r2SCAN+rVV10 shifted to the HSE06 gap predicts that FrRb3Na2Bi2 in P3m1 has a refractive index at 589 nm (across c) of 2.91 and a refractive index at 589 nm (along c) of 3.10.

r2SCAN shifted to the HSE06 gap predicts that SrCdSbH in P3m1 has a refractive index at 589 nm (across c) of 4.01 and a refractive index at 589 nm (along c) of 3.30.

r2SCAN+rVV10 shifted to the HSE06 gap predicts that C16H6AuCuF10N2 in P1 has a refractive index at 589 nm (at 24° from a) of 1.64, a refractive index at 589 nm (at 47° from b) of 1.86 and a refractive index at 589 nm (at 44° from b) of 2.02.

r2SCAN+rVV10 shifted to the HSE06 gap predicts that RbCd3Cl7 in C2/m has a refractive index at 589 nm (at 42° from a) of 1.84, a refractive index at 589 nm (at 31° from c) of 1.90 and a refractive index at 589 nm (along b) of 1.92.

r2SCAN+U shifted to the HSE06 gap gives Ge2V2O7 in C2/c a refractive index at 589 nm (at 17° from c) of 1.84, a refractive index at 589 nm (at 37° from a) of 1.89 and a refractive index at 589 nm (along b) of 1.92.

r2SCAN shifted to the HSE06 gap gives Na3Np2TiS6 in C2/m a refractive index at 589 nm (at 28° from b) of 0.80, a refractive index at 589 nm (at 28° from a) of 2.09 and a refractive index at 589 nm (perpendicular to the ab plane) of 2.27.

r2SCAN+U+rVV10 shifted to the HSE06 gap gives KMnCrCl5 in C2/c a refractive index at 589 nm (at 6° from a) of 1.69, a refractive index at 589 nm (along b) of 1.72 and a refractive index at 589 nm (nearly perpendicular to the ab plane) of 1.75.

r2SCAN+U shifted to the HSE06 gap gives Ac2CdMnO6 in C2/m a refractive index at 589 nm (at 19° from b) of 2.34, a refractive index at 589 nm (at 33° from a) of 2.35 and a refractive index at 589 nm (at 7° from c) of 2.38.

r2SCAN+U+rVV10 shifted to the HSE06 gap gives RbCuMn2Cl8 in P-3 a refractive index at 589 nm (across c) of 1.54 and a refractive index at 589 nm (along c) of 1.48.

r2SCAN+U shifted to the HSE06 gap gives SrBiCoRuO6 in Pc a refractive index at 589 nm (at 50° from c) of 3.13, a refractive index at 589 nm (along b) of 3.26 and a refractive index at 589 nm (at 16° from a) of 3.30.

r2SCAN shifted to the HSE06 gap gives Pm6WO12 in R-3 a refractive index at 589 nm (across c) of 2.10 and a refractive index at 589 nm (along c) of 2.06.

r2SCAN+rVV10 shifted to the HSE06 gap gives RbAuUTe3 in Cmcm a refractive index at 589 nm (along a) of 3.46, a refractive index at 589 nm (along b) of 2.95 and a refractive index at 589 nm (along c) of 3.54.

r2SCAN+U+rVV10 shifted to the HSE06 gap predicts that TlMnSbCl6 in P312 has a refractive index at 589 nm (across c) of 2.09 and a refractive index at 589 nm (along c) of 2.06.

r2SCAN+rVV10 shifted to the HSE06 gap predicts that β-PbO has a refractive index at 589 nm (along a) of 2.57, a refractive index at 589 nm (along b) of 2.58 and a refractive index at 589 nm (along c) of 2.69. Experiment gives PbO (Pbcm) a refractive index of 2.61 (massicot, at 589 nm) and a refractive index of 2.61 (mineral optics).

r2SCAN shifted to the HSE06 gap gives Fr2In4O7 in P-31m a refractive index at 589 nm (across c) of 2.10 and a refractive index at 589 nm (along c) of 2.07.

r2SCAN+rVV10 shifted to the HSE06 gap predicts that Ba2AlPuS5 in Cmc21 has a refractive index at 589 nm (along a) of 2.64, a refractive index at 589 nm (along b) of 2.33 and a refractive index at 589 nm (along c) of 2.30.

r2SCAN shifted to the HSE06 gap predicts that K2HgCl2F2 in Pbam has a refractive index at 589 nm (along a) of 1.73, a refractive index at 589 nm (along b) of 1.64 and a refractive index at 589 nm (along c) of 1.74.

r2SCAN shifted to the HSE06 gap gives Sr3SiO5 in I4/mcm a refractive index at 589 nm (across c) of 1.80 and a refractive index at 589 nm (along c) of 1.79. Experiment gives Sr3SiO5 (P4/ncc) a refractive index of 1.795 (at 589 nm, greatest principal value) and a refractive index of 1.785 (at 589 nm, least principal value).

r2SCAN shifted to the HSE06 gap predicts that weberite-type La3NbO7 in Pnma has a refractive index at 589 nm (along a) of 2.10, a refractive index at 589 nm (along b) of 2.16 and a refractive index at 589 nm (along c) of 2.12.

r2SCAN+U+rVV10 shifted to the HSE06 gap predicts that TlMnInI4 in P21/m has a refractive index at 589 nm (along b) of 2.36, a refractive index at 589 nm (perpendicular to the bc plane) of 2.45 and a refractive index at 589 nm (along c) of 2.53.

r2SCAN shifted to the HSE06 gap gives RbNaV2O6 in C2/c a refractive index at 589 nm (at 7° from c) of 1.82, a refractive index at 589 nm (nearly perpendicular to the bc plane) of 1.94 and a refractive index at 589 nm (along b) of 1.94.

r2SCAN+rVV10 shifted to the HSE06 gap predicts that C5H5NOS in Pna21 has a refractive index at 589 nm (along a) of 2.01, a refractive index at 589 nm (along b) of 1.65 and a refractive index at 589 nm (along c) of 2.02.

r2SCAN shifted to the HSE06 gap + SOC gives Fr2US4 in I4/mmm a refractive index at 589 nm (across c) of 2.56 and a refractive index at 589 nm (along c) of 2.88.

r2SCAN shifted to the HSE06 gap gives La6Ge2VS14 in P3 a refractive index at 589 nm (across c) of 2.63 and a refractive index at 589 nm (along c) of 2.60.

r2SCAN shifted to the HSE06 gap predicts that Ti2PdPtSn2 in Pm has a refractive index at 589 nm (along b) of 6.51, a refractive index at 589 nm (at 44° from a) of 6.47 and a refractive index at 589 nm (at 34° from c) of 6.65.

r2SCAN shifted to the HSE06 gap + SOC predicts that BaMgBiH in P3m1 has a refractive index at 589 nm (across c) of 4.11 and a refractive index at 589 nm (along c) of 3.56.

r2SCAN shifted to the HSE06 gap predicts that CaO2 in I4/mmm has a refractive index at 589 nm (across c) of 1.73 and a refractive index at 589 nm (along c) of 1.91. As measured, it has a refractive index of 1.895 (tetragonal, at 589 nm).

r2SCAN+rVV10 shifted to the HSE06 gap gives C20H11ClN2O2 in P-1 a refractive index at 589 nm (at 49° from c) of 1.67, a refractive index at 589 nm (at 37° from a) of 2.04 and a refractive index at 589 nm (at 25° from b) of 2.22.

r2SCAN shifted to the HSE06 gap gives SrSiF6 in R-3m a refractive index at 589 nm (across c) of 1.44 and a refractive index at 589 nm (along c) of 1.46.

r2SCAN+rVV10 shifted to the HSE06 gap gives SnSb2Te4 in R-3m a refractive index at 589 nm (across c) of 4.22 and a refractive index at 589 nm (along c) of 4.50.

r2SCAN+rVV10 shifted to the HSE06 gap predicts that C6H38B2MgN18 in R-3 has a refractive index at 589 nm (across c) of 1.64 and a refractive index at 589 nm (along c) of 1.66.

r2SCAN+rVV10 shifted to the HSE06 gap predicts that C17H14O3S in P-1 has a refractive index at 589 nm (at 30° from a) of 1.59, a refractive index at 589 nm (at 43° from b) of 1.91 and a refractive index at 589 nm (at 18° from c) of 2.08.